Calculated properties

According to DFT-PBEsol, CaSiN₂ in P6̄m2 (remark: doubtful: it includes the strain energy of another functional's geometry) has a formation energy from the elements of 0.75 eV per atom. At the SevenNet-l3i5 (machine-learned potential) level, MgCdTe2 in R3m shows an average volume per atom of 35.5 A^3/atom. At the rev-vdW-DF2 level, TiS₂ in P3̄m1 (remark: without LO-TO splitting) shows a highest phonon wavenumber at q = 0 (without LO–TO splitting) of 365 cm^-1. According to DFT-HSE06, Mn6Hg2CN in P4/mmm has a largest local magnetic moment (spin contribution) of 3.895 Bohr magnetons. According to HSE06+D3(BJ), SrSn₂As₂ in R3̄m (-0.8% (0001) biaxial strain) (remark: doubtful: the step to a band edge, which was taken from another method's bands, may not hold here) has a theoretical Eg of 0.00 eV. At the MACE-MPA-0 (machine-learned potential) level, Hf3Zr2TiN6 in Cm (+1% uniaxial strain along [100], other dimensions held) shows a strain energy of 1.610 meV atom⁻¹ and a uniaxial stress (+ tensile, − compressive) of 4.366 GPa. According to DFT-PBEsol, GaAlNP in Pmc2₁ has a formation energy from the elements of -0.61 eV per atom. At the vdW-DF-cx level, CuAlO₂ in I4̄2d shows an average volume per atom of 11.0 A^3/atom. Experiment gives CuAlO2 (R-3m) a volume of 10.04 Å³/atom (diffraction). At the DFT-r2SCAN level, Li₇Pb₂ in Cmmm (ε_[100] = -0.75%, uniaxial) shows an a of 9.961 angstrom, a b-axis lattice constant of 13.98 angstrom, a unit-cell parameter c of 4.768 angstrom, a calculated density of 4.632 g/cm^3, a mean NN distance of 2.778 angstrom and a shortest center-to-vertex distance in the Li coordination polyhedron of 2.716 angstrom. Experiment gives unstrained Li7Pb2 (hexagonal, P321) a density of 4.53 g/cm³ (helium displacement densitometer). At the mBJ level, B₂NAs in P6̄m2 shows a theoretical direct band gap of 0.686 eV. At the PBEsol+D3(BJ) level, a 2D slab of BSb shows a conduction band minimum below the vacuum level of 4.13 eV. At the HSE06@PBE level, CdCl₂ in R3̄m (+4.5% biaxial strain parallel to (0001), zero out-of-plane strain) shows a theoretical direct band gap of 4.518 eV. As measured, unstrained CdCl2 (R-3m) has a band gap of 6.4 eV (single crystal, near-normal-incidence reflectance). At the AM05 level, MgSc2Ga2 in P4/mbm shows a density of states N(E) averaged over approximately EF ± 0.2 eV of 0.699 states/eV per atom. According to optB86b-vdW, HfZr₃Si₂Ge₂ in Pm has an average volume per atom of 18.1 A^3/atom. At the DFT-PBE level, FeAl₂O₄ spinel (ε_[110] = -2%, uniaxial) shows a calculated density of 4.208 g/cm^3, a mean NN distance of 1.934 angstrom, a shortest center-to-vertex distance in the Al coordination polyhedron of 1.920 angstrom, a first-shell Al bond distance (max.) of 1.949 angstrom and an average Poisson strain of 0.631 %. When unstrained FeAl2O4 (hercynite (spinel), Fd-3m) is measured, the density is 4.26 g/cm³. At the WC level, Sc₃C₂Cl in P3̄m1 shows a formation energy from the elements of -1.08 eV per atom. At the DFT (LDA) level, GaSbN₂ in P3m1 (pressure: 0.5 GPa) (remark: doubtful: the gap is so narrow that the bands may be crossed or inverted) shows a theoretical Eg of 0.14 eV. At the DFT-PBEsol level, Na in Im-3m shows an average volume per atom of 35.8 A^3/atom. Experiment gives Na (Im-3m) a volume of 37.71 Å³/atom (5 K, diffraction). According to DFT-PBEsol, ordered Al₁.₅Ga₀.₅O₃ in Cm (-3% (010) biaxial strain) has an a of 11.60 angstrom, a b-axis lattice constant of 3.012 angstrom, a unit-cell parameter c of 5.508 angstrom, a calculated density of 4.385 g/cm^3, a mean NN distance of 1.774 angstrom and a shortest center-to-vertex distance in the Ga coordination polyhedron of 1.904 angstrom. According to PET-MAD-S 1.6 (machine-learned potential), TaZrTi₂Si₄ in Pmmm has an average volume per atom of 15.7 A^3/atom. At the DFT-PBEsol level, Zr2SiGe in Pmn21 (-3% biaxial strain in the (001) plane) shows an average volume per atom of 17.0 A^3/atom. At the HSE06@PBE level, BiF5 in P63/mmc shows a theoretical direct band gap of 4.390 eV. According to LAK, MgCoO₂ in R3̄m (remark: doubtful: it includes the strain energy of another functional's geometry) has a formation energy from the elements of -2.17 eV per atom. According to DFT-r2SCAN, a 2D slab of In₄TeSeS₂ has a hole effective mass (harmonic mean over directions) of 0.258 m0. At the PBE+U level, K₆CoO₄ in P6₃mc shows a net magnetization of 0.00 μ_B/atom. At the DFT (LDA) level, Pd3Au5 in P4mm shows a theoretical Eg of 0.00 eV. At the DFT-PBE level, CdHgSnTe4 in I-4 shows an average volume per atom of 37.0 A^3/atom. At the PET-OMat-S (machine-learned potential) level, Ba₂TiRuO₆ in P4/mmm (+0.5% (100) biaxial strain) shows a strain energy of 0.544 meV atom⁻¹ and a mean in-plane normal stress in the tension-positive convention of 1.352 GPa. According to PET-MAD-S 1.6 (machine-learned potential), ordered Ba₀.₅Sr₀.₅O in R3̄m ([0001], [112̄0] shear strain component = +1.5%) has a lowest zone-center optical phonon frequency (negative if imaginary) of 75.57 cm^-1. At the DFT-PBE level, TaNbS₅ in Cm shows an average volume per atom of 28.9 A^3/atom. At the DFT-PBE level, Zr₂HfTaGe₄ in Pmmm (-1% (010) biaxial strain) shows an average volume per atom of 18.4 A^3/atom. According to DFT-PBEsol, ordered Sn₀.₂₅Si₀.₂₅Ge₀.₅ in Pm (ε_[001] = -2%, uniaxial) has an a of 7.178 angstrom, a b-axis lattice constant of 4.134 angstrom, a unit-cell parameter c of 9.857 angstrom, a calculated density of 4.974 g/cm^3, a mean NN distance of 2.450 angstrom and a shortest center-to-vertex distance in the Sn coordination polyhedron of 2.584 angstrom.